When Ta2O5 (Amm2) is measured, the band gap is 4.0 eV (powder, diffuse reflectance). Ta2O5 in Cmmm, orthorhombic was studied in LDA, where its theoretical minimum direct energy gap equals 2.675 eV.
In the lab, bulk PbO (P4/nmm) shows a smallest direct gap of 2.84 eV (300 K, optical absorption). Within PBE+D3(BJ), a freestanding sheet of beta-PbO in Pbcm, orthorhombic (3 layers) is found to have a theoretical minimum direct energy gap of 2.409 eV.